Computed values

Q: What does LDA give for Ir₃Co in Imm2, #44 (parallel magnetic moments)?
A: The density of states within about 0.4 eV of the Fermi level is 1.218 states/eV per atom, the spin polarisation near the Fermi level is 1.90 % and the largest spin moment on one atom is 1.415 μB.

Q: What does rSCAN give for AgF2H in R-3m (+1% biaxial strain in the (0001) plane) (remark: doubtful)?
A: The hole mass (harmonic mean over directions) is 5.445 m_e.

Q: What does MS0 give for CoNi₃Al₂ in Pmmm, #47 (↑↑↓)?
A: The net moment is 0.15 μB per atom.

Q: What does HSE06 give for Ba₂ZrS₂Te₂ in I4/mmm, #139 ([001] axis strained uniaxially by +3%)?
A: The calculated smallest direct gap is 0.650 eV, the energy relative to the unstrained cell is 4.996 meV/atom and the uniaxial stress, positive in tension is 1.706 GPa.

Q: What does PBEsol give for Ti6TaAl5 in Cmmm?
A: The energy of formation is -0.32 eV per atom.

Task: estimate the PET-OMat-S (machine-learned potential) result for AlGaSSe₂ in P4₃, #78.
Answer: shear modulus (Hill average) 18.37 GPa, Young's modulus (Hill average) 44.80 GPa, highest zone-centre vibration of the computed cell 463.2 cm⁻¹, energy relative to the Pmm2 order 1.440 meV/atom, Poisson's ratio (Hill average) 0.219 and longitudinal speed of sound in a polycrystal 3.909 km/s

Q: What does PBEsol give for In₃Ga₄P₆As in R3m, #160 (+1% equibiaxial strain in (0001))?
A: The mean electron mass is 0.07 electron masses.

Q: What does r2SCAN give for Co₄AgRu₅ in P4/mmm, #123 (in the Co₄AgAl₅ lattice) (remark: doubtful)?
A: The elastic constant C11 is 243.5 GPa, the elastic constant C12 is 194.1 GPa, the elastic constant C13 is 250.2 GPa, the elastic constant C33 is 284.8 GPa and the elastic constant C44 is 173.0 GPa.

Q: What does LDA give for Hf₂TiSiO₈ in Cmm2, #35 (-3% biaxial strain in (001), no Poisson relaxation)?
A: The hole mass (harmonic mean over directions) is 2.039 m_e.

Q: What does HSE06 give for akimotoite (MgSiO3) in R-3 (-3% uniaxial strain along [1-100])?
A: The mean electron mass is 0.40 electron masses.

Q: What does SOGGA give for Lu2SbBi in R-3m?
A: The energy of formation is -0.87 eV per atom.

Experiment gives CdZn3Se4 (alloy, F-43m) a band gap of 2.46 eV (film, 15 K, photoluminescence).
Task: estimate the LDA result for CdZn3Se4 in P-4m2.
Answer: calculated smallest direct gap 0.795 eV

Q: What does r²SCAN+D3(BJ)-ATM give for ZrTa₃Pt₂Ge₄ in P1, #1 (P1 ordering, 44% unlike pairs) (remark: doubtful: it includes the strain energy of another functional's geometry)?
A: The energy of formation is -0.47 eV per atom.

Task: estimate the rev-vdW-DF2 result for Zn₄SbP₃Cl₄ in Cm, #8.
Answer: mean electron mass 0.29 electron masses

Q: What does r2SCAN give for Cs₄CdZnGe₂ in C2/m, #12?
A: The mean electron mass is 0.52 electron masses.

Task: estimate the PBEsol result for KSeO₂F in P2₁/m, #11 (remark: doubtful).
Answer: mean electron mass 0.98 electron masses

Task: estimate the HSEsol result for rock salt VN (at 12 gigapascals).
Answer: density of states within about 0.2 eV of the Fermi level 0.591 states/eV per atom and mean Fermi velocity 6.343 10⁵ m/s

In experiments on CdS (F-43m) at ambient pressure, the volume is 24.81 Å³/atom (diffraction).
Q: What does PBEsol give for CdS in R3m, #160 (at 6 gigapascals)?
A: The volume is 22.8 Å³ per atom.

Q: What does HSE06 give for Mn₂NiSn in P4/mmm, #123?
A: The energy of formation is -0.15 eV per atom.

Task: estimate the r2SCAN result for VNi₅ in F4̄3m, #216.
Answer: energy of formation 0.01 eV per atom

Task: estimate the PBEsol result for InAl4Sb2As3 in I-4m2.
Answer: transverse speed of sound in a polycrystal 2.713 km/s and elastic Debye temperature 302.3 K

Task: estimate the WC result for Pd₃S in Cmcm, #63.
Answer: calculated band gap 0.00 eV

Task: estimate the LDA result for ZrSn₂S₄Se₂ in Cm, #8 (remark: doubtful: it includes the strain energy of another functional's geometry).
Answer: energy of formation -0.87 eV per atom

Q: What does PBEsol give for Rb₃Cs₃Cd₆AsP₅ in P31m, #157 (remark: doubtful: the gap is so narrow that the bands may be inverted)?
A: The hole mass (harmonic mean over directions) is 0.058 m_e.

Task: estimate the r2SCAN result for RbKMg2BiSb in Amm2.
Answer: mean electron mass 0.13 electron masses

Task: estimate the PBEsol result for Li₂NbVS₄ in P6̄m2, #187 (remark: without LO-TO splitting).
Answer: top optical phonon 460 cm⁻¹

Task: estimate the SevenNet-0 (machine-learned potential) result for Rh₃NiAl₄ in P4/mmm, #123.
Answer: lowest optical phonon at the zone centre (negative if imaginary) 68.52 cm⁻¹

Task: estimate the SevenNet-l3i5 (machine-learned potential) result for VNi₂Ge in P2₁/m, #11.
Answer: bulk modulus 161 GPa

Q: What does r2SCAN give for Au2ZnSiSe4 in Pmn21 (-1% uniaxial strain along [001])?
A: The longest distance from Zn to its first shell of neighbours is 2.958 Å.

Task: estimate the r2SCAN result for AgCu2In5 in Cm (-2.4% biaxial strain in the (001) plane).
Answer: volume 20.5 Å³ per atom

Task: estimate the r²SCAN+D3(BJ) result for TiSn2Pt2Se10 in C2/m (at 1.5 GPa).
Answer: lattice constant a 32.25 Å, lattice constant b 3.721 Å, lattice constant c 5.679 Å, density 7.141 g/cm³, mean distance to the nearest neighbour 2.550 Å and shortest distance from Ti to its first shell of neighbours 2.578 Å

Task: estimate the PBEsol result for Na₂MgSnCl₆ in R3, #146.
Answer: bulk modulus 30 GPa